{"compound": "natrotantite (Ta4Na2O11)", "method": "BEEF-vdW", "formation enthalpy [eV atom⁻¹]": -2.74}
{"compound": "ferroelectric LiTaO3", "space_group": "R3c", "method": "BLYP", "computed band gap Eg [eV]": 3.71, "observed": "band gap 4.53 eV (powder, diffuse reflectance)"}
{"compound": "orthorhombic BaV2O8Se", "space_group": "Pnma", "method": "HSE06+D3", "computed band gap Eg [eV]": 3.34, "observed": "band gap 2.13 eV (powder, UV-vis diffuse reflectance)"}
{"compound": "ScNi", "space_group": "Pm-3m", "method": "MACE-MPA-0 (a learned potential that was trained on PBE), at its own relaxed structure and not DFT's", "formation enthalpy [eV atom⁻¹]": -0.50, "observed": "formation enthalpy -89.3 kJ/mol (give or take 0.024, by direct synthesis calorimetry)"}
{"compound": "almandine (Al2Fe3Si3O12)", "method": "vdW-DF-cx", "cell parameter a [Å]": 11.517, "observed": "a = 11.532 Å (almandite (garnet), 296 K, X-ray diffraction)"}
{"compound": "spinel Sc2ZnS4", "method": "optB88-vdW", "mean atomic volume [Å^3/atom]": 20.7}
{"compound": "zircon-type dysprosium vanadate", "method": "PBE+U", "incompressibility [GPa]": 129, "observed": "bulk modulus 140 GPa (from the elastic constants)"}
{"compound": "B2 CoHf", "method": "r²SCAN, corrected for spin-orbit coupling", "formation enthalpy [eV atom⁻¹]": -0.42, "observed": "formation enthalpy -85.6 kJ/mol (298 K, direct synthesis calorimetry)"}